SCAN+rVV10 predicts that Ta substituting for Y in YNiGe (Pnma) (1 in 8) (remark: doubtful: it includes the strain energy of another functional's geometry) has a substitution energy of 1.86 eV.
HSE06 predicts that SrMnRhGe2 (I-4m2) has a computed bandgap of 0.00 eV.
HSE06 predicts that Cs3RbC4O4 (Amm2) has a mass density of 3.876 g cm⁻³, a mean nearest-neighbour distance of 1.822 Å, a cell parameter a of 6.161 Å, a lattice parameter b of 6.162 Å, a c-axis length of 13.46 Å and a mean Cs–neighbor distance (9 nearest neighbors) of 3.177 Å.
HSE06 predicts that Hf4ZrCo5 (1 1 0) (P4/mmm) (4.4 Å thin film) (remark: doubtful) has a density of states within about 0.2 eV of the Fermi energy of 0.534 states/eV per atom and a maximum atom-resolved spin moment of 1.472 Bohr magnetons.
PBEsol+DMFT predicts that Ca2Cr3O8 (1 1 0) (C2/m) (5.1 Å thin film) has a computed bandgap of 0.00 eV.
PBEsol gives TaTi2Mo5 (P42/mmc) an atomic volume of 15.5 A^3/atom.
PBEsol gives SrCl4 (1 0 0) (P-1) (15.3 Å thin film) an electron affinity χ of 4.77 eV.
MACE-MPA-0 (machine-learned potential) predicts that the Va_O^{0} defect (site 3 of 3) in tricalcium silicate (Ca3SiO5) (P63mc) (36 atoms per supercell, pure elements as reference) has an energy of formation of 6.11 eV.
PBEsol predicts that the Ag_Sn^{0} defect in Ag4Sn3Se8 (R-3m) (30 atoms per supercell, pure elements as reference) has an energy of formation of 0.96 eV.
r2SCAN gives the (10-11) surface of Ti7Ni6 (R-3m) (4.1 Å film) a mean nearest-neighbour distance of 2.436 Å, a film thickness t from the outermost nuclear positions of 3.407 Å and a min. internuclear distance of 2.337 Å.
WC gives Hf3Pd5 (1 1 0) (P4/mmm) (12.0 Å thin film) (remark: doubtful: it includes the strain energy of another functional's geometry) a specific surface energy of 1.82 J m⁻².
PET-OMat-S (machine-learned potential) gives Co2Pt2Ni7 (C2/m) a lowest optical-branch frequency at the BZ center (negative for an imaginary mode) of 88.42 cm⁻¹.
When CaTiO3 (Pnma) is measured, the band gap is 3.3 eV (powder, diffuse reflectance). DD-RSH-CAM predicts that perovskite calcium titanium oxide (Pnma) has a computed widest band gap in the vicinity of the Fermi level of 5.057 eV and a computed ε(lowest unoccupied) − ε(highest occupied) of 5.057 eV.
HSE12 predicts that the Li_V defect in trirutile Ta2VO6 (1 in every 4 substituted) (remark: not the ground state; doubtful: the cell's symmetry or starting geometry may have kept it from a lower structure) has a computed widest band gap in the vicinity of the Fermi level of 1.064 eV and a computed ε(lowest unoccupied) − ε(highest occupied) of 0.000 eV.
PET-OMat-S (machine-learned potential) predicts that Ni3AlAg2Cu9 (Cm) has a polycrystalline transverse sound velocity of 2.247 km s⁻¹ and a θD^el of 323.7 K.
r2SCAN gives RaGaAs (11-20) (P3m1) (13.1 Å thin film) an electron affinity χ of 2.78 eV.
MS0 gives La2AgBi (P4/mmm) a density of states within about 0.4 eV of the Fermi energy of 0.829 states/eV per atom.
SCAN gives BeCdSe2 (I-42d) (remark: doubtful: it includes the strain energy of another functional's geometry) an enthalpy of formation of -0.79 eV per atom.
HSE06 predicts that HfZr2Ga2 (P4/mbm) has a K0 of 121 GPa.
rVV10 gives Ti2NbTe6 (C2/m) a K0 of 32 GPa.
optPBE-vdW gives Bi substituting for Ge (4-fold site) in Ba2AuIn4Ge3 (C222) (1 in 9) (remark: doubtful: it includes the strain energy of another functional's geometry) a substitution energy of 0.03 eV.
EAM (force field) predicts that Fe3PtPd2 (1 1 0) (Pmmm) (4.3 Å thin film) has a specific surface energy of 1.86 J m⁻².
LDA gives a sheet of NbSn2S6 a workfunction of 5.86 eV.
PET-OMat-S (machine-learned potential) predicts that Mn3Ge (Pm-3n) has an atomic volume of 11.7 A^3/atom.
N12-SX predicts that SnSi3Ge4C8 (Fmm2) has a computed bandgap of 2.41 eV.
MS-B86bl predicts that RhNiCu2 (11-20) (R-3m) (7.7 Å thin film) has a density of states within about 0.2 eV of the Fermi energy of 0.876 states/eV per atom, a spin polarization ratio near the Fermi energy of -38.77 % and a maximum atom-resolved spin moment of 0.797 Bohr magnetons.
MACE-MPA-0 (machine-learned potential) predicts that CsCl2 (I4/mmm) has an atomic volume of 42.9 A^3/atom.
GAM gives LaCrS3 (0 0 1) (Pnma) (19.4 Å thin film) a valence band maximum below the vacuum level of 4.64 eV.
PBEsol+DMFT gives L21 Co2FeSi a largest screened d-shell local moment in the paramagnetic phase of 2.519 Bohr magnetons and a largest instantaneous d-shell magnetic moment of 2.724 Bohr magnetons.
LDA gives the (100) surface of Ni7As2Te (I4/mmm) (7.6 Å film) a density of states within about 0.2 eV of the Fermi energy of 0.799 states/eV per atom.
MACE-MPA-0 (machine-learned potential) predicts that CoPt2Cu2 (R3m) has a K0 of 191 GPa.
PBEsol predicts that CsRb3Cd2Sn2 (Pm) has a K0 of 13 GPa.